Simulation summary

| Crystal | Space group | System | Functional | Remark | Result | measured |
|---|---|---|---|---|---|---|
| GeSi4C5 | Cm | +3% uniaxial strain along [010] | RPBE+D3 | - | theoretical electronic band gap 1.27 eV | - |
| Co4 Nb1 Ti1 | R3̄m, #166 | - | PET-OMat-S (machine-learned potential) | - | elastic tensor component C44 94.80 GPa; Poisson's ratio (Hill) 0.274; isotropic aggregate VP 6.288 km s⁻¹; polycrystalline shear wave velocity 3.508 km s⁻¹; Debye temperature derived from elastic moduli 501.7 K | - |
| Al1 As1 Rh4 Zr2 | R3̄m, #166 | - | PET-OMAD-S (machine-learned potential) | - | formation energy per atom -0.80 eV/atom | - |
| Si2N2O | Cmc21 | -0.5% biaxial strain in the (001) plane | PBE+D3(BJ) | - | theoretical electronic band gap 5.00 eV | - |
| rock-salt HfC | Fm-3m | +2% uniaxial strain along [001], other dimensions held | PBE+SOC | - | density of electronic states g(E) within roughly 0.2 eV on either side of the Fermi level 0.135 states/eV per atom | - |
| Si1 Ta1 | Cmmm, #65 | - | PBEsol | - | density of electronic states g(E) within roughly 0.2 eV on either side of the Fermi level 0.405 states/eV per atom; average Fermi velocity 8.362 10⁵ m/s; Voigt–Reuss–Hill shear modulus 92.81 GPa; E_VRH 239.9 GPa; Poisson's ratio (Hill) 0.293; isotropic aggregate VP 5.300 km s⁻¹ | - |
| Ge1 Si3 W2 | Amm2, #38 | -1% axial strain in the [100] direction | PBEsol | doubtful: the k-mesh, or the interpolation on it, may be too coarse | density of electronic states g(E) within roughly 0.2 eV on either side of the Fermi level 0.129 states/eV per atom | - |
| Pb3 S6 Sn2 Zn1 | P4mm, #99 | P = 0.5 GPa | r2SCAN | - | theoretical electronic band gap 0.40 eV | - |
| Ge4SSe3 | Pm | at 2 GPa | rev-vdW-DF2 | - | average electron effective mass 0.19 m_0 | - |
| AgH₂AlCO₅ | Imma, #74 | - | LDA | - | mh* (harmonic average over directions) 2.671 m_0 | - |
| AlH3 | Cmcm | - | PET-MAD-S 1.6 (machine-learned potential) | - | cell volume per atom 9.8 Å³ per atom | AlH3 (Pnnm): volume 9.52 Å³/atom (293 K, diffraction) |
| B2 PdMn | Pm-3m | - | PBEsol | - | cell volume per atom 14.2 Å³ per atom | volume 15.63 Å³/atom (diffraction) |
| As1 B3 N2 | P6̄m2, #187 | - | rev-vdW-DF2 | - | cell volume per atom 12.3 Å³ per atom | - |
| Ge1 Mo1 O6 Sr1 | P312, #149 | (112̄0) biaxial strain, ε = -1.5% | PBE | doubtful | mh* (harmonic average over directions) 2.577 m_0 | - |
| Pb1 S1 Se1 Zn1 | P6̄m2, #187 | - | LDA | doubtful | density of electronic states g(E) within roughly 0.2 eV on either side of the Fermi level 0.288 states/eV per atom | - |
| Bi1 In1 Mn3 Ti3 | Amm2, #38 | - | PET-OMat-S (machine-learned potential) | - | lowest optical phonon frequency at Γ (imaginary shown as negative) 59.84 cm⁻¹ | - |
| YGaAl6N8 | Pm | - | PET-OMAD-S (machine-learned potential) | - | bulk modulus 174 GPa | - |
| 4H-SiC | - | (0001) biaxial strain, ε = +1.5% | Vashishta (force field) | - | E_strained − E_unstrained 6.363 meV atom⁻¹; average of the two in-plane principal stresses (tension taken as positive) 6.370 GPa | - |
| Al1 In5 P6 | P4̄m2, #115 | - | PET-OMAD-S (machine-learned potential) | without LO-TO splitting | highest phonon wavenumber at q = 0 (without LO–TO splitting) 407 cm⁻¹ | - |
| Cl1 N1 Rb4 | C2/m, #12 | (001) biaxial strain, ε = -3.6% | PET-OMat-S (machine-learned potential) | doubtful: it relaxed to a cell whose proportions differ from the given one's by over 8% | E_strained − E_unstrained 2.365 meV atom⁻¹; average of the two in-plane principal stresses (tension taken as positive) -0.254 GPa | - |
| TiHfCN | P4/mmm | - | PBE | - | bulk modulus 258 GPa | - |
| CaMg2AsBi | P3m1 | - | GW (G0W0@PBE) | - | theoretical Eg^dir 1.131 eV | - |
| Co2 Cu1 Ni1 | P4/mmm, #123 | - | MACE-MPA-0 (machine-learned potential) | - | elastic tensor component C44 123.5 GPa; Poisson's ratio (Hill) 0.291; isotropic aggregate VP 5.924 km s⁻¹; polycrystalline shear wave velocity 3.216 km s⁻¹; Debye temperature derived from elastic moduli 477.1 K | - |
| Ge1 Sn1 | P3m1, #156 | (0001) biaxial strain, ε = -2% | PET-OMAD-S (machine-learned potential) | - | cell volume per atom 27.9 Å³ per atom | - |
| Fe1 La2 S6 Ti1 | Fm3̄m, #225 | - | PBEsol | - | cell volume per atom 18.7 Å³ per atom | - |
| Ge2 Ni3 Pd1 Si2 | Pm, #6 | - | CHGNet 0.3.0 (machine-learned potential) | - | cell volume per atom 13.7 Å³ per atom | - |
| CuPt-ordered In₂PAs | - | - | GFN1-xTB (tight binding) | - | elastic tensor component C44 16.78 GPa; Poisson's ratio (Hill) 0.356; HV (empirical estimate) 2.900 GPa; isotropic aggregate VP 4.095 km s⁻¹; polycrystalline shear wave velocity 1.938 km s⁻¹; Debye temperature derived from elastic moduli 215.8 K | - |
| Ba2 O6 Sc1 Ta1 | P4/mmm, #123 | P4/mmm-ordered, unlike-pair fraction 67% | PBE | - | cell volume per atom 14.4 Å³ per atom | - |
| Re2 Se3 Te1 | P3m1, #156 | - | WC | - | magnetic moment per atom 0.00 Bohr magnetons per atom | - |
| Au1 Li1 O6 Ta2 | R3, #146 | - | r2SCAN | doubtful | mh* (harmonic average over directions) 1.394 m_0 | - |
| Si2 Sn2 Sr1 | P3̄m1, #164 | +2.25% axial strain in the [0001] direction | PBE | doubtful | density of electronic states g(E) within roughly 0.2 eV on either side of the Fermi level 0.275 states/eV per atom | - |
| Fe1 Ni2 Pt1 | Pmm2, #25 | +0.75% axial strain in the [100] direction | PBEsol | - | cell volume per atom 12.0 Å³ per atom | - |